Calculated properties

Compound, Space group, Theory, Formation energy [eV per atom], expt.
CuNaO, "I4/mmm, #139", r2SCAN, -1.12, -
PtSmGeBr7, "Cmc21, #36", r²SCAN+rVV10, -1.15, -
VO2, "P21/c, #14", r²SCAN+U, -2.45, formation enthalpy = -344 kcal/mol for V2O4 (298 K)
MnTe2, "P-3m1, #164", r2SCAN, -0.40, "MnTe2 (Pa-3): formation enthalpy = -124.7 kJ/mol (powder, 298 K, EMF with liquid electrolyte)"
Sc7N, "R-3m, #166", r2SCAN, -0.54, -
Sn2CoO6, "Pbcn, #60", r²SCAN+U+rVV10, -1.54, -
TiAuP, Pnma, r²SCAN+rVV10, -0.58, -
MnCuP, R-3m, r2SCAN, -0.36, -
RuTi2O6, "P21/c, #14", r2SCAN, -2.60, -
K2NiC25N(PF6)F4, P1, r²SCAN+rVV10, -0.92, -
Ga4PdCr6, "P4/mmm, #123", r2SCAN, -0.15, -
TiAl2AuS5, "Pm, #6", r²SCAN+rVV10, -1.09, -
LiInPo2, P-4m2, r²SCAN+rVV10, -0.52, -
Ti2BC, "Cmcm, #63", r2SCAN, -0.95, -
MnTiGe, "P-62m, #189", PBEsol, -0.54, -
YBe[BO3(OH)](OH), P21/c, r²SCAN+rVV10, -2.61, -